Computed values

the C center in Al37Ga4In4B3N48 was studied in VASP (PBEsol, Makov-Payne), where its (+/−) depth equals 0.334 eV and its correlation energy U equals 0.351 eV.
Within r2SCAN+rVV10, an AuPbSn(10-12) slab [P63mc, no. 186] (remark: perhaps lowered by a distortion) is found to have a surface energy of 0.63 J/m².
Hg4OF6 [P-43m, no. 215] was studied in r2SCAN, where its formation energy equals -1.26 eV per atom.
Within rev-vdW-DF2, Pb6BeI14 [R3, no. 146] (spin-unpolarized) is found to have a volume of 41.6 Å³ per atom.
cubic CsFeO2 was studied in r2SCAN+U, where its largest atomic moment equals 3.64 μB, its magnetisation equals 0.00 T and its lead of parallel spins over the best other order equals -399 meV per magnetic atom. In experiments on CsFeO2 (Pbca), the ordered moment is 3.9 μB (for Fe, neutron powder diffraction).
CN|Ge1Si1Ge2Si1|CN at −3% strain with 8.3×10¹² electrons per cm² was studied in r2SCAN, where its Stark shift of the gap equals -62 meV, its gate voltage equals -2.85 V and its capacitance-equivalent thickness equals 1.82 nm.
Within our DFT code (PBEsol), SiC: 4H-SiC with 3 C added and 1 Si removed, structure 4fe30d is found to have an energy from the start of -2.61 eV.
Within r2SCAN, Pt3In4 [C2/m] is found to have a density of 11.92 g/cm³, an energy above competing phases of 96 meV/atom, a cohesive energy of 4.33 eV/atom and a states at Fermi level of 0.35 per eV per atom.
Within our DFT code (LDA), an isolated Sb atom in bulk Cu subjected to −0.5 GPa at 400 °C (remark: positive pressure is hydrostatic tension) is found to have a solute-vacancy binding energy of 0.600 eV, a solute's relaxation volume of 11.0 Å³, an attempt frequency of 3.57 THz and a log10 of the solute's D in cm²/s of -14.65.
Within r2SCAN, InAlS3 [Cc] is found to have a formation energy of -1.01 eV per atom.
Within PBEsol with the dimer method, the Al recoil in GaAs under +2% strain is found to have a barrier against return of 0.418 eV.
GaN: GaN with 1 O and 3 H added, and 1 Ga and 1 N removed, in charge state +1, structure 9ed59a was studied in r2SCAN, where its energy from the start equals -3.36 eV.
Within Quantum ESPRESSO (PBE, equivalent core), F–Si(O)–O–Si–CH3 dimers at +1% strain is found to have a O 1s shift of -0.43 eV, a Si 2p shift of the left atom of 2.41 eV and a Si 2p shift of the right atom of 1.18 eV.
spinel CdAl2S4 [Fd-3m] was studied in PET-OMat, on slabs that it relaxed and DFT didn't, where its flatness of the equilibrium shape, from slabs that a learned potential alone relaxed equals 1 and its elongation of the equilibrium shape, from slabs that a learned potential alone relaxed equals 1.
Within r2SCAN with independent particles and HSE06's gap, tetragonal LiYF4 (gap: HSE06, wavelength: 589, thickness: 500) is found to have a spread of the onset of absorption between polarisations of 0.01 eV, an absorption coefficient at 589 nm of 0.00 per μm, an electronic permittivity by independent particles of 2.19 and a Abbe number of 102.3.
Within r2SCAN, Ga9Al7O24 [Pm, no. 6] is found to have a density of 5.02 g/cm³, an energy above competing phases of 3 meV/atom and a cohesive energy of 5.59 eV/atom.